full-Heusler MnFe2Si by LDA → density of states within about 0.2 eV of the Fermi energy 0.966 states/eV per atom, average band velocity magnitude at EF 1.400 10⁵ m/s, DOS spin polarization near EF 98.08 %, largest on-site spin moment 2.680 Bohr magnetons
intermetallic CsK2Au3Bi2 (space group R-3m, no. 166) by SevenNet-l3i5 (machine-learned potential) → K0 12 GPa
calcium niobium oxide CaNbO3 (space group R3c, no. 161) by PBEsol → density of states within about 0.2 eV of the Fermi energy 0.325 states/eV per atom, isotropic shear modulus μ (Hill approximation) 63.98 GPa, Young's modulus (Voigt–Reuss–Hill average) 170.1 GPa, C11 298.1 GPa, C12 147.1 GPa, C13 137.3 GPa
SrPbFeTaO6 (space group F-43m, no. 216) by PET-OMat-S (machine-learned potential) (remark: not the ground state) → longitudinal sound velocity vl (polycrystalline) 5.890 km s⁻¹, isotropic aggregate VS 3.178 km s⁻¹, ΘD (elastic) 453.9 K
cesium aluminum telluride CsAlTe2 (space group C2, no. 5) by HSE06 → calculated band-gap energy 3.0 eV
ordered In0.5Al0.5BAs2 (space group Pmm2, no. 25), on the lattice of InAlB2P4 by GW (G₀W₀@r2SCAN) → calculated band-gap energy 0.6 eV
ordered Al0.5In0.5OCl (space group Pmm2, no. 25) by rVV10 → softest optical mode frequency at q = 0 (negative if unstable) 69.89 cm⁻¹
In2AlNAs2 (space group P3m1, no. 156) by r2SCAN+SOC → volume per atom 22 Å³/atom
intermetallic TiV2 (space group I4/mmm, no. 139) by HSE06 → volume per atom 15 Å³/atom
ordered Si0.5Ge0.25Sn0.25 (space group Fmm2, no. 42), at 3 GPa by PET-OMat-S (machine-learned potential) → volume per atom 25 Å³/atom
ordered Ga0.2Al0.8P (space group I-4, no. 82) by PET-OMAD-S+D3(BJ) (machine-learned potential) → K0 87 GPa
Mg6SeTe5 (space group R3, no. 146), +3% biaxial strain in the (10-10) plane, other dimensions held by PET-OMat-S (machine-learned potential) → softest optical mode frequency at q = 0 (negative if unstable) 44.69 cm⁻¹
intermetallic InLuZn (space group P-62m, no. 189) by LDA → calculated band-gap energy 0.0 eV
intermetallic Sc2ZrIn (space group Pmm2, no. 25) by LDA → density of states within about 0.2 eV of the Fermi energy 0.956 states/eV per atom, average band velocity magnitude at EF 2.366 10⁵ m/s
Pd3Zn (space group P-6m2), on the lattice of Cu3Zn by r2SCAN → density of states within about 0.2 eV of the Fermi energy 0.654 states/eV per atom, average band velocity magnitude at EF 5.164 10⁵ m/s, ħω_p (directional average) 7.526 eV, intraband plasma frequency ωp (E ∥ ab) 7.994 eV, unscreened plasma frequency along c 6.489 eV, orientation-averaged ρλ product 6.830 10⁻¹⁶ Ω m²
yttrium scandium indium nitride YScIn2N4 (space group R-3m, no. 166), -0.8% uniaxial strain along [0001] by MACE-MPA-0 (machine-learned potential) → energy relative to the unstrained structure 0.479 meV atom⁻¹, uniaxial tensile stress (negative in compression) -1.464 GPa
BN (space group P-6m2) by rVV10 → volume per atom 9 Å³/atom [lab value: BN (F-43m): volume = 5.91 Å³/atom (diffraction)]
Ag2HfCl2Br4 (space group C2/m, no. 12) by PBEsol (remark: without LO-TO splitting) → top zone-centre optical mode 290 cm⁻¹
LiIn2SbTe2 (space group I-4m2, no. 119), +1.5% biaxial strain in the (110) plane, other dimensions held by r2SCAN → energy relative to the unstrained structure 3.053 meV atom⁻¹, average of the two in-plane principal stresses (tension taken as positive) 0.924 GPa
Ga2AsSb (space group P-4m2), +2.25% biaxial strain in the (001) plane by r2SCAN (remark: without LO-TO splitting) → top zone-centre optical mode 243 cm⁻¹
L12 NbRh3 by HSE06 → softest optical mode frequency at q = 0 (negative if unstable) 149.0 cm⁻¹
ordered Sc0.75In0.25N (space group Cmmm, no. 65) by PET-OMAD-S (machine-learned potential) → volume per atom 11 Å³/atom
Co4P4SeS3 (space group R3), +2.4% biaxial strain in the (10-10) plane by HSE06 → calculated smallest direct gap 2.151 eV
intermetallic WPt3Zn2 (space group P4/mmm, no. 123) by PET-OMat-S (machine-learned potential) (remark: without LO-TO splitting) → top zone-centre optical mode 197 cm⁻¹
ordered In0.5Ga2.5BSb4 (space group R3m, no. 160), -2% uniaxial strain along [11-20] by r2SCAN → energy relative to the unstrained structure 3.182 meV atom⁻¹, uniaxial tensile stress (negative in compression) -1.920 GPa
ordered Sn0.5Si0.5HfO4 (space group Immm, no. 71) by PBEsol → hole effective mass (harmonic mean over directions) 1.619 m_e, isotropic shear modulus μ (Hill approximation) 99.87 GPa, Young's modulus (Voigt–Reuss–Hill average) 260.4 GPa, VRH Poisson's ratio 0.304, longitudinal sound velocity vl (polycrystalline) 6.736 km s⁻¹
Cd2AsCl (space group I-42d) by PBEsol → K0 35 GPa
anatase-type TaNO by optB88-vdW → E − E(P21/c) 90.60 meV atom⁻¹
intermetallic Ir2CoAl3 (space group P-3m1, no. 164) by SevenNet-l3i5 (machine-learned potential) → softest optical mode frequency at q = 0 (negative if unstable) 115.9 cm⁻¹
D03-ordered Fe3Al, +3.6% biaxial strain in the (111) plane, other dimensions held by PBEsol → magnetic moment 1.5 μ_B/atom [lab value: unstrained Fe3Al (Fm-3m): saturation moment per atom = 1.3 μB]
intermetallic Pd3Pt3Ag2 (space group P2/m, no. 10) by HSEsol → density of states within about 0.4 eV of the Fermi energy 0.690 states/eV per atom, max. Γ phonon freq. (computed cell) 228.6 cm⁻¹, Pt3Ag–Pd3Ag mixing energy (R-3m endmembers as reference) -16.47 meV atom⁻¹
Hf2SnTe3H6 (space group Cm, no. 8) by PET-OMAD-S (machine-learned potential) → isotropic shear modulus μ (Hill approximation) 30.70 GPa, Young's modulus (Voigt–Reuss–Hill average) 79.91 GPa, VRH Poisson's ratio 0.301, longitudinal sound velocity vl (polycrystalline) 3.602 km s⁻¹, isotropic aggregate VS 1.921 km s⁻¹, ΘD (elastic) 262.7 K